We ran PBEsol on TiZr2N3 (space group P2_1/m, #11) and found that its volume per atom is 11 Å3/atom.
Experimentally, ZrGeO4 (I41/a) has a volume of 10.41 Å³/atom (diffraction). When ZrGeO4 (space group Cmmm, #65) is calculated with rigid-ion Morse (force field), the volume per atom is 11 Å3/atom.
We ran vdW-DF2 on Li4Cl3Br (space group Cmmm, #65) (-3% uniaxial strain along [100]) and found that its volume per atom is 19 Å3/atom.
When TiZr4N5 (space group R-3m, #166) (-0.5% biaxial strain in the (0001) plane) is calculated with PBEsol, the volume per atom is 11 Å3/atom.
We ran PBE+D3(BJ) on MoSnSe4 (space group P-3m1, #164) (at 1 GPa) and found that its volume per atom is 22 Å3/atom.
When unstrained SrC2N2S2 (C2/c) is measured, the volume is 19.12 Å³/atom (diffraction). We ran PET-OMat-S (machine-learned potential) on SrC2N2S2 (space group C2/c, #15) (-1.6% uniaxial strain along [010]) and found that its volume per atom is 20 Å3/atom.
When Rh3TaLi4O8 (space group R-3m, #166) is calculated with PBEsol, the volume per atom is 10 Å3/atom.
When Sn4S5Se3 (space group Cm, #8) is calculated with PBEsol, the volume per atom is 24 Å3/atom.
We ran PBE on InAlB2Sb4 (space group P-4m2, #115) and found that its volume per atom is 25 Å3/atom.
When CdHgTe2 (space group R3m) is calculated with PBE+D3(BJ), the volume per atom is 35 Å3/atom.
We ran PET-MAD-S 1.6 (machine-learned potential) on HfZrTi2O8 (space group C222) (+1.5% biaxial strain in the (001) plane) and found that its volume per atom is 13 Å3/atom.
We ran GFN1-xTB (tight binding) on Mo2WNbS8 (space group P3m1, #156) (+0.75% biaxial strain in the (0001) plane) and found that its volume per atom is 17 Å3/atom.